Calculated properties

| Formula | Space group | System | observed | Theory | Remark | Result |
|---|---|---|---|---|---|---|
| Ta₂Nb₄AsP₅ | #44 | +1.5% biaxial strain in the (001) plane, other dimensions held | - | GGA-PBEsol | - | mean distance to the nearest neighbour 2.543 Å; shortest distance from Nb to its first shell of neighbours 2.529 Å; longest distance from Nb to its first shell of neighbours 2.621 Å |
| Ru₂CuAl | #31 | +4.5% biaxial strain in the (001) plane | - | GGA-PBEsol | - | longest distance from Cu to its first shell of neighbours 2.789 Å; strain normal to the (001) plane -3.355 % |
| Hf₂TiS₆ | #164 | +1.6% biaxial strain in the (0001) plane | - | optB88-vdW | - | calculated smallest direct gap 0.330 eV |
| MgHgZn₃S₅ | #160 | - | - | DFT-LDA | - | volume 21 Å³/atom |
| 2H graphite (carbon) | - | +0.5% biaxial strain in the (0001) plane | unstrained C (P63/mmc): volume = 8.82 Å³/atom (diffraction) | r2SCAN+rVV10 | - | volume 9 Å³/atom |
| W₃MoO₁₂ | #107 | -0.8% uniaxial strain along [110] | - | GGA-PBEsol | doubtful | hole mass (harmonic mean over directions) 1.638 m_e |
| Sn3CGe2 | I-4m2 | +4.5% uniaxial strain along [110] | - | GGA-PBE | - | volume 25 Å³/atom |
| CdZnO2 | P3m1 | - | - | GGA-PBEsol | - | energy of formation -1.2 eV/atom |
| 15R-ZnS | R3m | - | ZnS (phase not stated): electron mass = 0.28 m_e (at Γ) | BLYP | - | mean electron mass 0.16 m_e |
| TaSi₃C₄ | #156 | - | - | GGA-PBEsol | - | density of states within about 0.2 eV of the Fermi level 0.351 states/eV per atom |
| La₃Ge₂N₃O₄ | #119 | - | - | SevenNet-0 (machine-learned potential) | - | volume 13 Å³/atom |
| MoCrSn₄ | #180 | - | - | GGA-PBE | - | net moment 0.1 μB/atom |
| CsBa₂AsBr₂ | #187 | - | - | GGA-PBEsol | - | energy of formation -1.7 eV/atom |
| HfMoN2 | P-3m1 | -4.5% biaxial strain in the (0001) plane | - | GGA-PBEsol | - | density of states within about 0.2 eV of the Fermi level 0.219 states/eV per atom; mean Fermi velocity 4.113 10⁵ m/s |
| Pb2SSe | - | sheet | - | GGA-PBE | doubtful | ionization energy 4.2 eV |
| AlGe2TaO6 | Fm-3m | at 6 GPa | - | PET-OMat-S (machine-learned potential) | - | volume 11 Å³/atom |